Calculated properties

- tantalum(V) nitride (Ta3N5) [Cmcm], (001) facet, 15.4 Å thin film: DFT-LDA electron affinity 3.76 eV
- PdPb2 [I4/mcm], Ga-on-Pb substitution (GaPb), site fraction 1/16: GGA-PBEsol density of states within about 0.4 eV of the Fermi energy 0.488 states/eV per atom
- Nb2AsP [Pc]: GGA-PBE shortest interatomic distance 2.558 angstrom
- Zr4MoC5 [R-3m]: GGA-PBEsol density of states within about 0.4 eV of the Fermi energy 0.261 states/eV per atom
- cobalt digermanide (CoGe2) [P-3m1], (10-10) facet, 5.3 Å thin film: MACE-MPA-0 (machine-learned potential) surface energy γ 0.36 J m-2
- MgCdSe2 [R3m], neutral Se vacancy (VSe) (next to 3 Cd and 1 Mg), vs. pure elements, 28 atoms/cell: PET-OMat-S (machine-learned potential) energy of formation 2.75 eV
- Li2SnN2(11-20) surface [P-3m1], 4.9 Å thin film: HSE computed lowest direct bandgap 1.490 eV
- Cd2HgSeTe2 [P3m1], Mn substituting for Cd (next to 1 Se and 3 Te), 1 in 8: GGA-PBEsol (remark: doubtful: the moment doesn't fit the electron count, so bands are partly filled on this k-mesh) net spin magnetization integrated over the cell 4.89 Bohr magnetons, largest atomic spin magnetic moment 4.109 Bohr magnetons
- KNaSe(100) surface [Pnma], 8.1 Å thin film: HSE06@PBE computed band gap E_g 2.47 eV
- baddeleyite titanium dioxide(010) surface, 4.9 Å thin film: GGA-PBE (remark: doubtful: it includes the strain energy of another functional's geometry) surface energy γ 1.50 J m-2 [experimental value: TiO2 (rutile, P42/mnm): mean surface energy = 2.2 J/m² (surface enthalpy)]
- molybdenum (Mo), (110) facet, 6.6 Å thin film: r²SCAN (remark: doubtful: it includes the strain energy of another functional's geometry) surface energy γ 3.11 J m-2 [experimental value: Mo (bcc, Im-3m): mean surface energy = 2.2 J/m²]
- ZrSe2 [Pca21], (100) surface, 13.3 Å film: HSE06@PBE computed lowest direct bandgap 1.881 eV [experimental value: bulk ZrSe2 (P-3m1): smallest direct gap = 1.61 eV]